First-principles data

## LiAgPb2Cl6 (R3, No. 146)
MACE-MPA-0 (machine-learned potential) results
energy of formation: -1.2 eV per atom

## GeSi5 (I-4m2), -0.8% uniaxial strain along [001]
hybrid DFT (HSE06) results
computed smallest direct gap: 1.089 eV

## thortveitite-type yttrium disilicate
DFT (r2SCAN) results
volume: 13 Å³ per atom
lab value: volume = 12.91 Å³/atom (100 K, diffraction)

## Ti3IrCuIn3 (P-6, No. 174)
PET-MAD-S 1.6 (machine-learned potential) results
energy of formation: -0.4 eV per atom

## La2CdCu (P4/mmm, No. 123), fixed La2AgCu cell
r2SCAN+SOC results
density of states within about 0.2 eV of the Fermi level: 0.866 states/eV per atom
mean Fermi velocity: 3.817 10⁵ m/s

## CdHgZn2Se4 (Cm), +1% uniaxial strain along [100]
Stillinger-Weber (force field) results
remark: without LO-TO splitting
top optical phonon: 313 cm⁻¹

## Mo2ZrN (Cmmm, No. 65)
hybrid DFT (HSE06) results
volume: 15 Å³ per atom

## SrHfN2 (P4/nmm)
optB88-vdW results
energy of formation: -1.8 eV per atom